When VO₂ in I4/m is calculated with GGA-PBE, the maximum atom-resolved spin moment is 0.791 Bohr magnetons. When TiVSiGe in Pm is calculated with r²SCAN, the density of states N(E) averaged over approximately EF ± 0.2 eV is 0.583 states/eV per atom and the avg. Fermi velocity vF is 3.748 10⁵ m/s. We ran GGA-PBE on CoNi₂Al₃ in P2₁/m and found that its cell volume per atom is 12.0 Å³/atom. We ran vdW-DF2 on Au₅Sn in R32 and found that its calculated band gap Eg is 0.00 eV. As measured, Au5Sn (R32) has a band gap of 0 eV (a metal, no gap). When MgCo₆Ge₆ in P6/mmm (+1% biaxial strain in the (10-10) plane) is calculated with SevenNet-l3i5 (machine-learned potential), the cell volume per atom is 13.4 Å³/atom. In the lab, unstrained MgCo6Ge6 (P6/mmm) shows a volume of 13.27 Å³/atom (diffraction). When Ca₂SbVO₆ in I4/m is calculated with GGA-PBE, the density of states N(E) averaged over approximately EF ± 0.2 eV is 0.468 states/eV per atom, the spin polarization around the Fermi energy is 99.91 % and the maximum atom-resolved spin moment is 1.781 Bohr magnetons. When W2CoNi in Pmmm (+1.5% biaxial strain in the (001) plane) is calculated with PW91, the calculated band gap Eg is 0.00 eV. When Cu₂ZrN₂ in P3̄m1 is calculated with GGA-PBE (remark: doubtful: it includes the strain energy of another functional's geometry), the E_form is -0.37 eV/atom. When BiAs in R3m is calculated with r2SCAN+rVV10, the cell volume per atom is 28.0 Å³/atom. When a sheet of C is calculated with PET-OMAD-S (machine-learned potential) (remark: without LO-TO splitting), the highest optical phonon frequency at Γ is 1574 1/cm. When Zn2SeTe in Pmn21 is calculated with PBEsol+D3 (remark: without LO-TO splitting), the highest optical phonon frequency at Γ is 237 1/cm. When Si2GeSn in P-6m2 is calculated with GGA-PBE (remark: doubtful: it includes the strain energy of another functional's geometry), the E_form is 0.14 eV/atom.